DFT results

Crystal & Symmetry & System & Method & Remark & Result & observed \\
\hline
rhombohedral Mn-Al compound Mn5Al2 & R-3m, No. 166 & - & PBEsol & doubtful & net magnetic moment 0.04 μB per atom & - \\
WMoIr2Co4 & Amm2 & - & r2SCAN & - & longitudinal speed of sound in a polycrystal 5.681 km/s; transverse speed of sound in a polycrystal 3.176 km/s; elastic Debye temperature 451.5 K & - \\
orthorhombic CaVO3 & Pnma & at 8 GPa & r2SCAN & - & lattice constant a 5.290 Å; lattice constant b 7.435 Å; lattice constant c 5.251 Å; density 4.470 g/cm³; mean distance to the nearest neighbour 1.982 Å; shortest distance from Ca to its first shell of neighbours 2.330 Å & CaVO3 (Pnma): b = 7.521 Å (on the paper's own axes); CaVO3 (perovskite type, Pnma) at ambient pressure: density = 4.291 g/cm³ (X-ray cell volume) \\
trigonal lithium manganese oxide (Li14Mn2O9) & P-3, No. 147 & +1% biaxial strain in the (0001) plane & rigid-ion Morse (force field) & - & volume 9.6 Å³ per atom & - \\
thortveitite-type Sc2Ge2O7 & C2/m & - & HSE06 & - & calculated band gap 6.29 eV & - \\
tetragonal scandium palladium zinc silicide (Sc2Pd3ZnSi4) & P-4m2, No. 115 & - & MACE-MPA-0 (machine-learned potential) & - & lowest optical phonon at the zone centre (negative if imaginary) 67.98 cm⁻¹ & - \\
monoclinic Pt-Ag-Cu compound Pt3Ag2Cu2 & C2/m, No. 12 & - & r2SCAN & - & formation energy -0.03 eV per atom & - \\
triclinic C8H8OS2 & P-1, No. 2 & +1.5% biaxial strain in the (001) plane & GW (G0W0@r²SCAN) & - & calculated band gap 4.02 eV & - \\